Crystal, Space group, Method, Volume [Å³ per atom], experiment
Ba3SrTaNbO9, P3m1, DFT (PBEsol), 15.5, -
InGaAlSb₂As, "C2, #5", MACE-MPA-0 (machine-learned potential), 29.6, -
MgGeO3, C2/m, MACE-MPA-0 (machine-learned potential), 11.0, "MgGeO3 (C2/c): volume 10.88 Å³/atom (293 K, diffraction)"
ordered Zr₀.₅Ti₀.₅O₂, "P2/c, #13", rigid-ion Morse (force field), 12.8, -
AgCrTe₂, "P3̄m1, #164", DFT (PBEsol), 22.8, -
Al2GeSiO7, Cm, MACE-MPA-0 (machine-learned potential), 10.8, -
Li₂MnO₂F, "Cc, #9", DFT (PBEsol), 8.7, -
InAl₂GaAs₃Sb, "Cm, #8", SevenNet-l3i5+D3(BJ) (machine-learned potential), 25.9, -
HfTiCl8, P2, PET-MAD-S 1.6+D3(BJ) (machine-learned potential), 26.0, -
SnGe₂SeTe₂, "P3m1, #156", DFT (PBE), 28.1, -
TiPdSi2, Pmc21, PET-OMAD-S (machine-learned potential), 14.5, -
TiNbN₂, "I4₁/amd, #141", MACE-MPA-0 (machine-learned potential), 10.2, -